First-principles data

With DFT-HSE06, we obtain for ZnGa8V7O24 (P-3m1) (remark: the magnetic order is undecided) a max. atomic moment of 1.59 Bohr magnetons, a spontaneous magnetization of 0.37 T and a min(E_non-FM) − E_FM of 0.0 meV per magnetic atom. With DFT-HSE06, we obtain for Mg₄Al₃Cr₄SbS₁₆ (P2/m, no. 10) a max. atomic moment of 2.83 Bohr magnetons, a spontaneous magnetization of 0.00 T and a min(E_non-FM) − E_FM of -6 meV per magnetic atom. With DFT-r2SCAN, we obtain for ZrTaCo4 (F-43m) a max. atomic moment of 1.44 Bohr magnetons, a spontaneous magnetization of 0.72 T, a magnitude of the spin polarisation of the Fermi-level density of states of 45 % and a min(E_non-FM) − E_FM of 28 meV per magnetic atom. With DFT-r2SCAN, we obtain for Ti₇Co₁₆PbGe₈ (Fm3̄m, no. 225) a max. atomic moment of 1.26 Bohr magnetons, a spontaneous magnetization of 0.47 T, a magnitude of the spin polarisation of the Fermi-level density of states of 100 % and a min(E_non-FM) − E_FM of 124 meV per magnetic atom. Calculations on FePd₃ (I4/mmm, no. 139) with DFT-r2SCAN yield a max. atomic moment of 3.52 Bohr magnetons, a spontaneous magnetization of 0.85 T, a magnitude of the spin polarisation of the Fermi-level density of states of 33 % and a min(E_non-FM) − E_FM of 124 meV per magnetic atom. Experimentally, FePd3 (Cu3Au type, Pm-3m) has a saturation moment per atom of 1.1 μB (atomically ordered, low temperature). Experimentally, FePd3 (Pm-3m) has an ordered moment of 3 μB (for Fe, neutron diffraction). With DFT-r2SCAN, we obtain for Mn₂Al₅ (P6₃/mmc, no. 194) a max. atomic moment of 2.51 Bohr magnetons, a spontaneous magnetization of 0.00 T, a magnitude of the spin polarisation of the Fermi-level density of states of 0.00 % and a min(E_non-FM) − E_FM of -34 meV per magnetic atom. With DFT-r2SCAN, we obtain for Sr24Ca7PdO32 (R3m) a max. atomic moment of 1.12 Bohr magnetons, a spontaneous magnetization of 0.00 T and a min(E_non-FM) − E_FM of -3 meV per magnetic atom. With r2SCANh, we obtain for Ag₈Cd₄MnSn₃Se₁₂S₄ (Cm, no. 8) a max. atomic moment of 3.91 Bohr magnetons and a spontaneous magnetization of 0.04 T. Calculations on OsAl₁₅Bi₈As₈ (C2, no. 5) with r2SCAN+rVV10 (remark: the magnetic order is undecided) yield a max. atomic moment of 0.46 Bohr magnetons, a spontaneous magnetization of 0.01 T, a magnitude of the spin polarisation of the Fermi-level density of states of 88 % and a min(E_non-FM) − E_FM of 0.0 meV per magnetic atom. With DFT-r2SCAN, we obtain for K₃IrO₄ (I4/mmm, no. 139) (remark: the magnetic order is undecided) a max. atomic moment of 0.66 Bohr magnetons, a spontaneous magnetization of 0.17 T and a min(E_non-FM) − E_FM of 0.0 meV per magnetic atom. Calculations on Dy₂Ga₂Al (Immm, no. 71) with DFT-r2SCAN (remark: 4f moments left out; the magnetic order is undecided) yield a max. atomic moment of 0.09 Bohr magnetons, a spontaneous magnetization of 0.06 T, a magnitude of the spin polarisation of the Fermi-level density of states of 3 % and a min(E_non-FM) − E_FM of 3 meV per magnetic atom. Calculations on Ag₁₆Zn₈CoSn₇Te₈S₂₄ (Cm, no. 8) with r2SCAN+rVV10 (remark: the magnetic order is undecided) yield a max. atomic moment of 2.33 Bohr magnetons, a spontaneous magnetization of 0.03 T, a magnitude of the spin polarisation of the Fermi-level density of states of 36 % and a min(E_non-FM) − E_FM of 1 meV per magnetic atom. With DFT-r2SCAN, we obtain for Ti₂IrAl₃ (P6₃/mmc, no. 194) a max. atomic moment of 0.91 Bohr magnetons, a spontaneous magnetization of 0.29 T, a magnitude of the spin polarisation of the Fermi-level density of states of 30 % and a min(E_non-FM) − E_FM of 24 meV per magnetic atom. Calculations on Zr₇ReO₁₆ (P1, no. 1) with DFT-r2SCAN yield a max. atomic moment of 1.42 Bohr magnetons, a spontaneous magnetization of 0.00 T and a min(E_non-FM) − E_FM of -3 meV per magnetic atom. Calculations on TaCoNi₂ (Amm2, no. 38) with DFT-r2SCAN yield a max. atomic moment of 0.67 Bohr magnetons, a spontaneous magnetization of 0.00 T, a magnitude of the spin polarisation of the Fermi-level density of states of 0.00 % and a min(E_non-FM) − E_FM of -7 meV per magnetic atom. With DFT-r2SCAN, we obtain for Fe₅Ni₂ (C2/m, no. 12) a max. atomic moment of 2.98 Bohr magnetons, a spontaneous magnetization of 2.26 T, a magnitude of the spin polarisation of the Fermi-level density of states of 66 % and a min(E_non-FM) − E_FM of 118 meV per magnetic atom. Calculations on Sr₂ScMoO₆ (P2₁/c, no. 14) with DFT-r2SCAN yield a max. atomic moment of 0.52 Bohr magnetons, a spontaneous magnetization of 0.09 T and a min(E_non-FM) − E_FM of 6 meV per magnetic atom. Calculations on Hg7Cd24RhTe32 (P-43m) with r2SCAN+rVV10 yield a max. atomic moment of 1.49 Bohr magnetons, a spontaneous magnetization of 0.00 T and a min(E_non-FM) − E_FM of -14 meV per magnetic atom. Calculations on Li3OsO4 (Cmmm) with DFT-r2SCAN yield a max. atomic moment of 0.77 Bohr magnetons, a spontaneous magnetization of 0.00 T, a magnitude of the spin polarisation of the Fermi-level density of states of 0.00 % and a min(E_non-FM) − E_FM of -13 meV per magnetic atom. With r2SCAN+rVV10, we obtain for YCoC (P42/mmc) a max. atomic moment of 1.33 Bohr magnetons, a spontaneous magnetization of 0.00 T, a magnitude of the spin polarisation of the Fermi-level density of states of 0.00 % and a min(E_non-FM) − E_FM of -68 meV per magnetic atom. With DFT-r2SCAN, we obtain for Sn₇Ge₁₆RuO₄₈ (P1, no. 1) (remark: the magnetic order is undecided) a max. atomic moment of 1.06 Bohr magnetons, a spontaneous magnetization of 0.02 T and a min(E_non-FM) − E_FM of 0.0 meV per magnetic atom. With DFT-r2SCAN, we obtain for Hf₃V₂Ga₆ (Pmmn, no. 59) a max. atomic moment of 1.54 Bohr magnetons, a spontaneous magnetization of 0.00 T, a magnitude of the spin polarisation of the Fermi-level density of states of 0.00 % and a min(E_non-FM) − E_FM of -95 meV per magnetic atom. With DFT-r2SCAN, we obtain for TaCo₄₇Ga₁₆ (Fmm2, no. 42) a max. atomic moment of 2.19 Bohr magnetons, a spontaneous magnetization of 1.22 T, a magnitude of the spin polarisation of the Fermi-level density of states of 48 % and a min(E_non-FM) − E_FM of 31 meV per magnetic atom. Calculations on KGd(CO₃)F₂ (Fddd, no. 70) with DFT-r2SCAN (remark: the magnetic order is undecided) yield a max. atomic moment of 6.86 Bohr magnetons, a spontaneous magnetization of 0.77 T and a min(E_non-FM) − E_FM of 0.0 meV per magnetic atom.